DFT results

Crystal	Symmetry	Case	Functional	Remark	Result	experiment
Pb2Ag2CTe	P-6m2	-	PET-OMat-S (machine-learned potential)	-	lowest optical phonon at the zone centre (negative if imaginary) -156.8 cm⁻¹	-
Ba2ZrTiO6	Fm-3m	+0.5% biaxial strain in the (001) plane	SCAN	-	mean electron effective mass 0.66 m_e	-
M'-DyTaO4	-	uniaxially strained by -2% along [010]	SCAN	not the ground state	net magnetic moment 0.83 μB/atom	-
RbAgI2	P-3m1	at p = 1 GPa	PBEsol	-	calculated smallest direct gap 2.280 eV	-
TiW2	Fmmm	-	MACE-MPA-0 (machine-learned potential)	-	lowest optical phonon at the zone centre (negative if imaginary) 115.1 cm⁻¹	-
GeSe	-	freestanding sheet, uniaxial ε = +0.75% along the shortest lattice translation	r2SCAN	-	electron affinity 3.33 eV	-
FeAgSnSb	Pmn2_1	-	r2SCAN	-	calculated band gap 0.00 eV	-
Ca2NH	P-3m1	-	PBE	-	calculated band gap 1.72 eV	-
Ba2ScNbO6	P4/mmm	P4/mmm configuration, 67% heteroatomic pairs	PBE	doubtful: it includes the strain energy of another functional's geometry	energy relative to the Fm-3m order 19.14 meV/atom	-
SrLa2Cu2O6	I4/mmm	uniaxially strained by -1% along [100]	revPBE	-	density of states within about 0.4 eV of the Fermi level 0.169 states/eV per atom	-
ordered Ba0.5Ca0.5TiO3	P4/mmm	-	PBEsol	-	density 5.108 g/cm³; mean distance to the nearest neighbour 2.099 Å; lattice constant a 3.918 Å; lattice constant c 7.817 Å; mean distance from the Ti site to its 6 nearest neighbours 1.958 Å	-
ordered Sn0.0625Si0.4375Ge0.5	Cm	under biaxial strain of +2.4% in the (100) plane, other dimensions fixed	LDA	doubtful: the gap is so narrow that the bands may be crossed or inverted	calculated smallest direct gap 0.129 eV	-
CdBe3SSe3	R3m	-	PET-OMAD-S (machine-learned potential)	without LO-TO splitting	highest zone-center phonon frequency 531 cm-1	-
Ba2LaNbO6	Fm-3m	lattice fixed to that of Ba2YNbO6	HSE06@PBE	-	calculated band gap 4.87 eV	-
4H-SiC	P6_3mc	biaxially strained by -2.4% in the (0001) plane	PBE	without LO-TO splitting	highest zone-center phonon frequency 920 cm-1	unstrained SiC (3-layer polytype, F-43m): highest zone-centre phonon 795 cm⁻¹ (Raman)
SnGe3O8	Immm	+1.6% uniaxial strain along [010], other dimensions held	rigid-ion Morse (force field)	-	energy relative to the unstrained cell 3.667 meV/atom; uniaxial stress, positive in tension 7.123 GPa	-